Compound & Symmetry & Case & Functional & Remark & Result & measured \\
\hline
monoclinic Sn4S4SeTe3 & Cm, no. 8 & - & DFT (PBEsol) & - & N(E) within ~0.4 eV of EF 0.217 states/eV per atom & - \\
L10 PtFe & P4/mmm & - & RPBE & - & N(E) within ~0.4 eV of EF 0.723 states/eV per atom; spin polarization P close to the Fermi level -42.22 %; largest local magnetic moment (spin contribution) 2.954 Bohr magnetons & ordered moment 2.8 μB (for Fe, by neutron diffraction, on a bulk sample) \\
PdBrCl & R3m & 1 + 1 superlattice & rev-vdW-DF2 & doubtful & N(E) within ~0.4 eV of EF 1.422 states/eV per atom & - \\
cubic Ta2WCo & Fm-3m, no. 225 & - & DFT (PBEsol) & - & N(E) within ~0.4 eV of EF 0.709 states/eV per atom; spin polarization P close to the Fermi level 20.41 %; largest local magnetic moment (spin contribution) 1.035 Bohr magnetons & - \\
trigonal Zr2SSe3 & P-3m1, no. 164 & - & GFN1-xTB (tight binding) & doubtful: it relaxed to a cell whose proportions differ from the given one's by over 8% & N(E) within ~0.4 eV of EF 0.609 states/eV per atom & - \\
tetragonal SnSiGe2 & P-4m2, no. 115 & - & DFT (PBE) & - & N(E) within ~0.4 eV of EF 0.061 states/eV per atom & - \\
TaNbPSbS2 & Cm & 1 + 1 superlattice & MS2 & doubtful: the average over energy may be far from the value at the Fermi level itself, and can even change the other way & N(E) within ~0.4 eV of EF 0.377 states/eV per atom & - \\
trigonal VMoSSeTe2 & P3m1, no. 156 & superlattice period 2 + 2 & DFT (PBE) & - & N(E) within ~0.4 eV of EF 0.316 states/eV per atom; spin polarization P close to the Fermi level -26.50 %; largest local magnetic moment (spin contribution) 1.038 Bohr magnetons & - \\
cubic NbW & Pm-3m, no. 221 & superlattice period 1 + 1 & PBE+SOC & - & N(E) within ~0.4 eV of EF 0.660 states/eV per atom & - \\
1T-TiSeS & P3m1 & 1 + 1 superlattice & SCAN & doubtful & N(E) within ~0.4 eV of EF 0.180 states/eV per atom & - \\
trigonal RuPd & P-3m1, no. 164 & superlattice period 3 + 3 & DFT (PBE) & - & N(E) within ~0.4 eV of EF 1.228 states/eV per atom; Drude plasma energy ħω_p averaged over directions 6.042 eV; ωp (basal plane) 6.740 eV; c-axis Drude plasma frequency 4.318 eV; direction-averaged ρλ 6.170 10⁻¹⁶ Ω m²; ρλ figure of merit for basal-plane transport 5.001 10⁻¹⁶ Ω m² & - \\
orthorhombic Ti2CoRuPt2Cu2 & Pmmm, no. 47 & superlattice period 2 + 2 & DFT (PBEsol) & doubtful & N(E) within ~0.4 eV of EF 0.484 states/eV per atom & - \\
tetragonal AgAuCu2Sn2 & I4mm, no. 107 & superlattice period 1 + 1 & LAK & - & N(E) within ~0.4 eV of EF 0.318 states/eV per atom & - \\
hexagonal EuTl2 & P63/mmc, no. 194 & - & LAK & doubtful & N(E) within ~0.4 eV of EF 0.580 states/eV per atom; spin polarization P close to the Fermi level 73.59 % & - \\
HfNbO4 & P21 & - & r2SCAN meta-GGA & doubtful & N(E) within ~0.4 eV of EF 0.405 states/eV per atom & - \\
trigonal TiNbC & P3m1, no. 156 & - & DFT (PBEsol) & - & N(E) within ~0.4 eV of EF 0.804 states/eV per atom & - \\
tetragonal ZrNbC2 & P4/mmm, no. 123 & - & WC & - & N(E) within ~0.4 eV of EF 0.314 states/eV per atom & - \\
trigonal FeCoNi & P3m1, no. 156 & - & DFT (PBE) & - & N(E) within ~0.4 eV of EF 1.205 states/eV per atom; spin polarization P close to the Fermi level -59.62 %; largest local magnetic moment (spin contribution) 2.495 Bohr magnetons & - \\
tetragonal CoNiSi2Ge2 & P4mm, no. 99 & superlattice period 1 + 1 & PW91 & - & N(E) within ~0.4 eV of EF 0.260 states/eV per atom & - \\
hcp Sc & P63/mmc, no. 194 & - & RPBE & - & N(E) within ~0.4 eV of EF 1.757 states/eV per atom & - \\
Co & Fm-3m & - & rSCAN & - & N(E) within ~0.4 eV of EF 0.746 states/eV per atom; spin polarization P close to the Fermi level -66.03 %; largest local magnetic moment (spin contribution) 1.887 Bohr magnetons & Co (cubic close-packed (fcc), nanocrystalline, Fm-3m): ordered moment 1.8 μB (film, 21.6 nm, for Co, 300 K, SQUID magnetometry) \\
tetragonal HfTiH4 & P4/nmm, no. 129 & superlattice period 2 + 2 & DFT (PBEsol) & - & N(E) within ~0.4 eV of EF 0.296 states/eV per atom & - \\
orthorhombic LaNiC2 & Amm2, no. 38 & - & DFT-LDA & - & N(E) within ~0.4 eV of EF 0.445 states/eV per atom & - \\
monoclinic Ga3AlN2Sb2 & Cm, no. 8 & - & DFT-LDA & - & N(E) within ~0.4 eV of EF 0.216 states/eV per atom & - \\
monoclinic ZrWSn2Se4S4 & C2/m, no. 12 & superlattice period 1 + 1 & MS2 & - & N(E) within ~0.4 eV of EF 0.415 states/eV per atom & - \\
TiZrN2 & C2/m & - & DFT (PBEsol) & - & N(E) within ~0.4 eV of EF 0.407 states/eV per atom & - \\
ScVAlAs & Pm & - & SCAN & - & N(E) within ~0.4 eV of EF 0.501 states/eV per atom & - \\
trigonal Au2AlPbO4 & P-3m1, no. 164 & superlattice period 1 + 1 & rev-vdW-DF2 & - & N(E) within ~0.4 eV of EF 0.228 states/eV per atom & - \\
HfZrCN & P-6m2 & 4 + 4 superlattice & WC & - & N(E) within ~0.4 eV of EF 0.247 states/eV per atom & - \\
PdPtAu2 & P-6m2 & 3 + 3 superlattice & DFT-LDA & doubtful & N(E) within ~0.4 eV of EF 0.644 states/eV per atom & - \\
orthorhombic FeB & Pnma, no. 62 & - & revPBE & - & N(E) within ~0.4 eV of EF 0.751 states/eV per atom; spin polarization P close to the Fermi level -61.71 %; largest local magnetic moment (spin contribution) 1.242 Bohr magnetons & ordered moment 1.1 μB (for Fe, 4 K, magnetisation) \\
orthorhombic Mg2CdAsP & Pmm2, no. 25 & superlattice period 1 + 1 & DFT (PBE) & - & N(E) within ~0.4 eV of EF 0.130 states/eV per atom & - \\